PrMnSi (P4/nmm): theory against experiment

Lattice constant c: calculated: GGA-PBEsol 7.004 Å | expt.: 7.307 Å
Lattice constant a: calculated: GGA-PBEsol 3.923 Å | expt.: 4.124 Å